Simulation summary

- CaMgBi (I4/mmm, no. 139): TPSS computed band gap 0.00 eV
- LaCr2Si2C (P4/mmm, no. 123), +1% axial strain in the [001] direction: r2SCAN meta-GGA mean transverse strain -0.154 %
- ScIn2GaN4 (C2/m), +1.5% biaxial strain in the (010) plane: DFT (PBEsol) computed smallest direct gap 1.040 eV
- Ba2Ca2SiGeTe8 (Pm, no. 6): DFT (PBEsol) lowest optical phonon at the zone centre (negative if imaginary) -49.12 cm⁻¹
- Pd3Ni3Ge2Si (P-62m): DFT (PBEsol) phonon-limited resistivity at 300 K 17.0 μΩ cm
- SO3 (P2_1/c, no. 14): rVV10 (remark: without LO-TO splitting) top optical phonon 1429 cm-1
- BaSbAs (P21/m): HSE06 hybrid DFT energy of formation -0.88 eV/atom
- MnCoPtAl (F-43m, no. 216): DFT-LDA net moment 1.22 μB/atom
- Ru5TiSi4 (P4/mmm, no. 123): DFT (PBEsol) volume 12.7 Å³/atom
- Au2O3 (Fdd2): r2SCAN meta-GGA (remark: doubtful: two programs disagree under PBEsol) mean distance to the nearest neighbour 1.984 Å, lattice constant a 10.56 Å, lattice constant b 12.89 Å, mean distance from the Au site to its 4 nearest neighbours 2.023 Å; vs observed: a = 10.52, b = 12.827, c = 3.838 Å (diffraction, on the paper's own axes)
- CdMg2S2O (Cm, no. 8): HSE06 hybrid DFT hole mass (harmonic mean over directions) 0.565 m_e
- Mg2Pb2SSe3 (P3m1, no. 156): HSE06 hybrid DFT computed band gap 1.64 eV
- MoCu4Al (Cmmm, no. 65): DFT (PBEsol) energy of formation 0.03 eV/atom
- VNb (Fd-3m), on the lattice of TaNb: BEEF-vdW (remark: doubtful) largest spin moment on one atom 0.610 μB
- NiCoO2 (R-3m), +3.6% biaxial strain in the (0001) plane: r2SCAN-L volume 10.1 Å³/atom
- K2Li2SeS (Imma): DFT (PBEsol) mean electron mass 0.30 m_e
- In2GeTe4 (C2/m, no. 12): r2SCAN meta-GGA density of states within about 0.2 eV of the Fermi level 0.158 states/eV per atom
- La6Cu2SiGeSe14 (P3, no. 143), -2.4% axial strain in the [1-100] direction: r2SCAN meta-GGA energy relative to the unstrained cell 3.640 meV/atom, uniaxial stress, positive in tension -1.880 GPa
- NbW2C2N (Amm2): PET-OMat-S (machine-learned potential) volume 10.8 Å³/atom
- CSi7 (Pmm2): PET-OMAD-S (machine-learned potential) (remark: without LO-TO splitting) top optical phonon 692 cm-1
- HfTiO4 (I41/amd): r2SCAN meta-GGA bulk modulus 215 GPa; vs observed: HfTiO4 (columbite-type (alpha-PbO2), disordered cations, Pbcn): bulk modulus 147 GPa (ceramic, 300 K, high-pressure x-ray diffraction)
- Ca2Sn3O8 (C2/m, no. 12), +2% axial strain in the [010] direction: r2SCAN+D3(BJ) mean electronic relative permittivity 3.460, long-wavelength refractive index (mean over directions) 1.860
- rock-salt TiN (Fm-3m, no. 225), (001) biaxial strain, ε = +1.5%: DFT (PBEsol) resistivity times mean free path, ρλ (in the basal plane) 6.120 10⁻¹⁶ Ω m², resistivity times mean free path, ρλ (along c) 5.928 10⁻¹⁶ Ω m², energy relative to the unstrained cell 9.160 meV/atom, mean in-plane stress, positive in tension 10.01 GPa
- BaMgTl3 (I-4m2): r2SCAN meta-GGA volume 31.3 Å³/atom
- Ca2Rh2Hg (Immm): r2SCAN meta-GGA lowest optical phonon at the zone centre (negative if imaginary) 75.15 cm⁻¹
- Al3BP4 (P63mc): PET-OMat-S (machine-learned potential) energy of formation -0.45 eV/atom
- TiSi3C4 (Amm2), +2% biaxial strain in the (001) plane: r2SCAN meta-GGA (remark: without LO-TO splitting) top optical phonon 806 cm-1
- ZrVAl2 (I4/mmm, no. 139), using the TiVAl2 cell parameters: HSE06 hybrid DFT density of states within about 0.2 eV of the Fermi level 0.353 states/eV per atom, mean Fermi velocity 6.096 10⁵ m/s
- TaV2C2 (Immm): vdW-DF3-opt2 (remark: without LO-TO splitting) top optical phonon 715 cm-1
- Ba2AlGa3Se8 (Pm, no. 6): PET-OMat-S (machine-learned potential) bulk modulus 25 GPa
- Sc3VP4 (P3m1): HSE06 hybrid DFT lowest optical phonon at the zone centre (negative if imaginary) 123.2 cm⁻¹
- In2Ga2AsP2Sb (P2), at 0.5 GPa: r2SCAN meta-GGA computed smallest direct gap 0.314 eV